Calculated properties

Within PBE+D3, GaGd4S9Sb in Aea2, No. 41 is found to have an atomic volume of 21.6 Å³/atom. In experiments on it, the volume is 22.16 Å³/atom (293 K, diffraction).
CrF3 in R-3c was studied in r²SCAN, where its atomic volume equals 11.8 Å³/atom.
Within PBE0, B1 sodium fluoride is found to have an atomic volume of 12.4 Å³/atom. In the lab, NaF (Fm-3m) shows a volume of 12.49 Å³/atom (341 K, diffraction).
bismuth zinc oxyborate in Pba2, No. 32 was studied in r²SCANh, where its atomic volume equals 12.1 Å³/atom. When Bi2ZnB2O7 (Pba2) is measured, the volume is 12.13 Å³/atom (293 K, diffraction).
LuPrSe3 in Cmcm, No. 63 was studied in r²SCAN+D3, where its atomic volume equals 25.9 Å³/atom. Experimentally, it has a volume of 25.67 Å³/atom (193 K, diffraction).
Within r²SCAN, Fe2VSn in Fm-3m is found to have an atomic volume of 13.8 Å³/atom. Measurements on it find a volume of 13.23 Å³/atom (diffraction).
hexagonal copper(II) sulfide was studied in MS2, where its atomic volume equals 16.8 Å³/atom. As measured, it has a volume of 17.01 Å³/atom (diffraction).
Within SCAN, Pt2Al3 in P-3m1 is found to have an atomic volume of 15.6 Å³/atom.
Within optB88-vdW, platinum diselenide in P-3m1, No. 164 is found to have an atomic volume of 21.4 Å³/atom. In the lab, it shows a volume of 20.18 Å³/atom (diffraction).
magnesium bromide in P-3m1, No. 164 was studied in HSE, where its atomic volume equals 30.8 Å³/atom.
Within PBE0, cubic boron antimonide is found to have an atomic volume of 17.8 Å³/atom.
Ruddlesden–Popper O7Sr3Ti2 was studied in vdW-DF2, where its atomic volume equals 13.8 Å³/atom. As measured, it has a volume of 12.92 Å³/atom (diffraction).
Within optB88-vdW, zirconium dodecaboride in Fm-3m, No. 225 is found to have an atomic volume of 7.8 Å³/atom. As measured, it has a volume of 7.82 Å³/atom (293 K, diffraction).
Within r²SCAN+rVV10, Ba2O18Te3V4 in C2/c, No. 15 is found to have an atomic volume of 14.8 Å³/atom. When it is measured, the volume is 15.09 Å³/atom (293 K, diffraction).
Within r²SCAN, MoPt2-type VPt2 in Immm is found to have an atomic volume of 14.7 Å³/atom. When VPt2 (Immm) is measured, the volume is 14.39 Å³/atom (diffraction).
Within r²SCAN+rVV10, K3NaSe8Sn3 in P4/nbm, No. 125 is found to have an atomic volume of 30.0 Å³/atom.
Within rVV10, O11Pr2Te4 in C2/c, No. 15 is found to have an atomic volume of 15.9 Å³/atom. As measured, O11Pr2Te4 (C2/c) has a volume of 14.89 Å³/atom (diffraction).
B1 scandium nitride was studied in PET-OMATPES (a learned potential that was trained on r²SCAN), at its own relaxed structure and not DFT's, where its atomic volume equals 11.5 Å³/atom. As measured, ScN (Fm-3m) has a volume of 10.94 Å³/atom (diffraction).
La5Si3 in I4/mcm, No. 140 was studied in optB86b-vdW, where its atomic volume equals 27.2 Å³/atom. Experiment gives it a volume of 28.05 Å³/atom (diffraction).
Within r²SCAN-L, palladium thiophosphate in P-3m1, No. 164 is found to have an atomic volume of 24.3 Å³/atom. In experiments on it, the volume is 22.54 Å³/atom (diffraction).
Within PBE0, Ni2P in P-62m is found to have an atomic volume of 10.7 Å³/atom. When it is measured, the volume is 11.17 Å³/atom (diffraction).
CsErSe3Zn in Cmcm, No. 63 was studied in r²SCAN+D3, where its atomic volume equals 29.2 Å³/atom. Experimentally, CsErSe3Zn (Cmcm) has a volume of 29.45 Å³/atom (153 K, diffraction).
iron orthosilicate olivine was studied in BEEF-vdW, where its atomic volume equals 11.3 Å³/atom. As measured, it has a volume of 10.96 Å³/atom (296 K, diffraction).
InRbS2 in C2/c, No. 15 was studied in BLYP, where its atomic volume equals 33.2 Å³/atom. Measurements on it find a volume of 29.33 Å³/atom (diffraction).
Within GGA-PBEsol, GaY in Cmcm, No. 63 is found to have an atomic volume of 23.2 Å³/atom. In experiments on it, the volume is 23.79 Å³/atom (diffraction).
Within r²SCAN+rVV10, CeSn3 in Pm-3m is found to have an atomic volume of 25.9 Å³/atom. In experiments on CeSn3 (Pm-3m), the volume is 26.14 Å³/atom (diffraction).
LiSrBO3 in P21/c was studied in r²SCAN, where its atomic volume equals 11.7 Å³/atom. Experimentally, it has a volume of 11.64 Å³/atom (diffraction).
cementite (Fe3C) in Pnma was studied in MS2, where its atomic volume equals 9.3 Å³/atom. As measured, it has a volume of 9.67 Å³/atom (80 K, diffraction).
ThSi2-type barium digermanide was studied in optB86b-vdW, where its atomic volume equals 27.8 Å³/atom. Experiment gives BaGe2 (I41/amd) a volume of 27.93 Å³/atom (diffraction).
demicheleite-(Br) (bismuth sulfobromide) was studied in revPBE+D3, where its atomic volume equals 26.1 Å³/atom. As measured, it has a volume of 26.00 Å³/atom (diffraction).
full-Heusler Co2SnTi was studied in PET-OMat (a learned potential that was trained on PBE), at its own relaxed structure and not DFT's, where its atomic volume equals 14.1 Å³/atom. In the lab, it shows a volume of 14.02 Å³/atom (diffraction).
Within rev-vdW-DF2, orthorhombic FeLuO3 in Pnma, No. 62 is found to have an atomic volume of 10.9 Å³/atom. As measured, it has a volume of 10.94 Å³/atom (diffraction).